First-principles data

r2SCAN+rVV10 run on CuNiCo2 (I4/mmm) (remark: doubtful: it includes the strain energy of another functional's geometry) finished: energy of formation = 0.10 eV/atom
PBEsol run on hafnium dioxide (Pbcn) finished: energy of formation = -3.65 eV/atom; vs measured: HfO2 (monoclinic, P21/c): formation enthalpy -1144.7 kJ/mol (298 K)
r²SCAN run on V3Mn (Cmmm), +1.2% uniaxial strain along [001] finished: density of states within about 0.2 eV of the Fermi level = 0.943 states/eV per atom
PBEsol+U run on HfGeSi2O8 (Immm) finished: mean electron mass = 0.36 m_e
LDA run on MoWS2Se2 (P3m1) finished: calculated smallest direct gap = 1.389 eV; vs measured: MoWS2Se2 (alloy, P63/mmc): optical gap 1.74 eV (nanostructure, UV-Vis absorbance)
rSCAN run on indium(III) antimonide (Pmmn), [010] axis strained uniaxially by -3% finished: density of states within about 0.2 eV of the Fermi level = 0.382 states/eV per atom
r²SCAN run on CuInO (P-42m) finished: density of states within about 0.4 eV of the Fermi level = 0.392 states/eV per atom
LDA run on ZnCdMg4O6 (P2/m) finished: hole mass (harmonic mean over directions) = 1.038 m_e